At the hybrid DFT (HSE06) level, Cd5Hg2S7 (R3m, #160) shows a ρ of 5.482 g/cm³, an avg. NN distance rNN of 2.554 Å, a unit-cell parameter a of 4.174 Å, a unit-cell parameter c of 71.53 Å and a mean distance d_avg of the 4 nearest atoms from the S site of 2.556 Å.
According to DFT (r2SCAN), CdGe2ZnO4 (Cmmm, #65) has a ρ of 6.547 g/cm³, an avg. NN distance rNN of 2.250 Å, a unit-cell parameter a of 6.544 Å, a b-axis length of 9.208 Å, a unit-cell parameter c of 3.258 Å and a mean distance d_avg of the 6 nearest atoms from the Ge site of 2.310 Å.
At the rVV10 level, C16H22Br6F2As2Sn (P-1, #2) shows a ρ of 2.506 g/cm³, an avg. NN distance rNN of 1.396 Å, a unit-cell parameter a of 7.689 Å, a b-axis length of 8.969 Å, a unit-cell parameter c of 10.66 Å and a mean distance d_avg of the 2 nearest atoms from the As site of 1.513 Å.
At the DFT (r2SCAN) level, ordered CdS0.4Te0.6 (R-3m, #166) shows a ρ of 6.722 g/cm³, an avg. NN distance rNN of 2.882 Å, a unit-cell parameter a of 4.121 Å, a unit-cell parameter c of 50.85 Å and a mean distance d_avg of the 6 nearest atoms from the Cd site of 2.924 Å.
According to DFT-PBEsol, BaCuTeF (P4/nmm, #129) has a ρ of 6.547 g/cm³, an avg. NN distance rNN of 2.637 Å, a unit-cell parameter a of 4.363 Å, a unit-cell parameter c of 9.261 Å and a mean distance d_avg of the 4 nearest atoms from the Te site of 2.644 Å. When it is measured, a = 4.43, c = 9.371 Å (cell quoted from ICSD entry 245624).
According to DFT (r2SCAN), Pt2Ti3Al5 (P4/mmm, #123) has a ρ of 7.205 g/cm³, an avg. NN distance rNN of 2.717 Å, a unit-cell parameter a of 2.887 Å, a unit-cell parameter c of 18.49 Å and a Ti-site bond distance averaged over the first neighbor shell of 2.951 Å.
At the DFT-PBEsol level, Ti3VRu4 (P4/mmm) shows a ρ of 8.948 g/cm³, an avg. NN distance rNN of 2.616 Å, a unit-cell parameter a of 3.027 Å, a unit-cell parameter c of 12.13 Å and a Ru-site bond distance averaged over the first neighbor shell of 2.731 Å.
According to DFT-PBEsol, KScTe2 (P63/mmc) has a ρ of 4.483 g/cm³, an avg. NN distance rNN of 3.059 Å, a unit-cell parameter a of 4.232 Å, a unit-cell parameter c of 16.20 Å and a mean distance d_avg of the 6 nearest atoms from the K site of 3.452 Å.
According to DFT (r2SCAN), ScGe3S6H3 (R3m, #160) has a ρ of 2.338 g/cm³, an avg. NN distance rNN of 1.811 Å, a unit-cell parameter a of 13.74 Å, a unit-cell parameter c of 5.968 Å and a S-site bond distance averaged over the first neighbor shell of 1.752 Å.
At the DFT (r2SCAN) level, HfCoGe (Pnma, #62) shows a ρ of 11.54 g/cm³, an avg. NN distance rNN of 2.488 Å, a unit-cell parameter a of 6.445 Å, a b-axis length of 3.887 Å, a unit-cell parameter c of 7.126 Å and a mean distance d_avg of the 13 nearest atoms from the Hf site of 2.911 Å.
At the DFT (r2SCAN) level, V5CdC2 (Immm, #71) shows a ρ of 6.807 g/cm³, an avg. NN distance rNN of 2.171 Å, a unit-cell parameter a of 3.117 Å, a b-axis length of 5.518 Å, a unit-cell parameter c of 11.10 Å and a mean distance d_avg of the 12 nearest atoms from the Cd site of 2.819 Å.
According to DFT (r2SCAN), In3AlP2Sb2 (Pm, #6) has a ρ of 4.886 g/cm³, an avg. NN distance rNN of 2.583 Å, a unit-cell parameter a of 7.478 Å, a b-axis length of 4.311 Å, a unit-cell parameter c of 7.562 Å and an interaxial angle β in the conventional cell of 109.3 deg.
At the DFT (r2SCAN) level, In6NSb5 (Pmmm, #47) shows a ρ of 7.147 g/cm³, an avg. NN distance rNN of 2.906 Å, a unit-cell parameter a of 3.181 Å, a b-axis length of 8.542 Å, a unit-cell parameter c of 11.21 Å and a mean distance d_avg of the 10 nearest atoms from the N site of 2.751 Å.
At the DFT-PBEsol level, Ti5Ta4Ir (P4/mmm) shows a ρ of 11.74 g/cm³, an avg. NN distance rNN of 2.756 Å, a unit-cell parameter a of 3.138 Å, a unit-cell parameter c of 16.60 Å and a mean distance d_avg of the 8 nearest atoms from the Ir site of 2.693 Å.
According to DFT (r2SCAN), MgPd2Zn (Pm-3m) has a ρ of 8.525 g/cm³, an avg. NN distance rNN of 2.641 Å and a unit-cell parameter a of 6.177 Å.
According to DFT (r2SCAN), MnCr2Co5 (Cmmm, #65) has a ρ of 9.177 g/cm³, an avg. NN distance rNN of 2.415 Å, a unit-cell parameter a of 6.844 Å, a b-axis length of 6.999 Å, a unit-cell parameter c of 3.427 Å and a mean distance d_avg of the 12 nearest atoms from the Mn site of 2.434 Å.
According to DFT (r2SCAN), AgAu2PSe4 (I-42m) has a ρ of 7.137 g/cm³, an avg. NN distance rNN of 2.398 Å, a unit-cell parameter a of 5.964 Å, a unit-cell parameter c of 11.10 Å and a mean distance d_avg of the 4 nearest atoms from the Au site of 2.589 Å.
According to DFT-PBEsol, YAgCuZn (F-43m) has a ρ of 7.684 g/cm³, an avg. NN distance rNN of 2.838 Å, a unit-cell parameter a of 6.554 Å and a mean distance d_avg of the 8 nearest atoms from the Zn site of 2.838 Å.
According to DFT (r2SCAN), Pd3Cd (Pm-3m) has a ρ of 11.24 g/cm³, an avg. NN distance rNN of 2.825 Å, a unit-cell parameter a of 3.996 Å and a mean distance d_avg of the 12 nearest atoms from the Cd site of 2.825 Å.
At the DFT (r2SCAN) level, C40 NbSi2 (P6222, #180) shows a ρ of 5.667 g/cm³, an avg. NN distance rNN of 2.576 Å, a unit-cell parameter a of 4.796 Å, a unit-cell parameter c of 6.579 Å and a minimum nearest-neighbour distance for Nb of 2.612 Å. Experiment gives it a density of 5.45 g/cm³ (hexagonal) and a = 4.785, c = 6.576 Å (CrSi2 type (C40), X-ray diffraction).
At the DFT-PBEsol level, Mn2Co4AlGe (P4/mmm, #123) shows a ρ of 8.249 g/cm³, an avg. NN distance rNN of 2.437 Å, a unit-cell parameter a of 3.987 Å, a unit-cell parameter c of 5.639 Å and a mean distance d_avg of the 8 nearest atoms from the Al site of 2.450 Å.
At the DFT (r2SCAN) level, LaY4AlO9 (Cm, #8) shows a ρ of 5.349 g/cm³, an avg. NN distance rNN of 2.116 Å, a unit-cell parameter a of 13.70 Å, a b-axis length of 3.527 Å, a unit-cell parameter c of 9.113 Å and an interaxial angle β in the conventional cell of 110.2 deg.
At the hybrid DFT (HSE06) level, RbVBr6 (F-43m, #216) (+3% strain applied along the [001] axis) shows a ρ of 3.428 g/cm³, an avg. NN distance rNN of 2.580 Å, a minimum first-shell coordination distance d_min of V of 2.415 Å and a maximum first-shell bond length around vanadium of 2.428 Å.
At the DFT (r2SCAN) level, KAlSeTe (Cc, #9) shows a ρ of 3.485 g/cm³ and an avg. NN distance rNN of 2.658 Å.
At the DFT (r2SCAN) level, NbPt (R-3m, #166) shows a ρ of 14.60 g/cm³, an avg. NN distance rNN of 2.840 Å, a unit-cell parameter a of 2.840 Å, a unit-cell parameter c of 14.07 Å and a minimum nearest-neighbour distance for Pt of 2.840 Å.
According to hybrid DFT (HSE06), Mg3Y2O6 (R3m, #160) has a ρ of 3.843 g/cm³, an avg. NN distance rNN of 2.019 Å, a unit-cell parameter a of 3.537 Å, a unit-cell parameter c of 41.49 Å and an Y-site bond distance averaged over the first neighbor shell of 2.222 Å.
According to DFT (r2SCAN), WCuAl (Imma, #74) has a ρ of 11.38 g/cm³, an avg. NN distance rNN of 2.533 Å, a unit-cell parameter a of 4.774 Å, a b-axis length of 4.960 Å, a unit-cell parameter c of 6.763 Å and a mean distance d_avg of the 16 nearest atoms from the W site of 2.869 Å.
According to r2SCAN+rVV10, FePb2C6P6 (P-3, #147) has a ρ of 3.621 g/cm³, an avg. NN distance rNN of 1.799 Å, a unit-cell parameter a of 7.675 Å, a unit-cell parameter c of 6.547 Å and a P-site bond distance averaged over the first neighbor shell of 1.604 Å.
According to DFT-PBEsol, Cs3ErV2O8 (P-3m1, #164) has a ρ of 5.085 g/cm³, an avg. NN distance rNN of 2.031 Å, a unit-cell parameter a of 6.051 Å, a unit-cell parameter c of 8.196 Å and a Cs-site bond distance averaged over the first neighbor shell of 3.251 Å.
At the r2SCAN+rVV10 level, Bi2Ge3S3Te3 (R3m) shows a ρ of 6.363 g/cm³, an avg. NN distance rNN of 2.770 Å, a unit-cell parameter a of 4.028 Å, a unit-cell parameter c of 62.13 Å and a Bi-site bond distance averaged over the first neighbor shell of 3.007 Å.
According to HSE06+D3, TeAsI (Pm, #6) (ordering with Pm symmetry, 67% of pairs unlike) has a ρ of 5.562 g/cm³ and an avg. NN distance rNN of 2.671 Å.
According to DFT (r2SCAN), YAgAl (Pnma, #62) has a ρ of 5.779 g/cm³, an avg. NN distance rNN of 2.797 Å, a unit-cell parameter a of 7.227 Å, a b-axis length of 4.558 Å, a unit-cell parameter c of 7.809 Å and a minimum nearest-neighbour distance for Ag of 2.639 Å.